Calculated properties

[r2SCANh] antifluorite Li2S [Fm-3m, No. 225]: volume = 15.3 Å^3/atom [experimental value: volume 15.62 Å³/atom (diffraction)]
[revPBE+D3] chalcopyrite CdSiP2: C33 = 105 GPa, C44 = 53.6 GPa, C66 = 49.9 GPa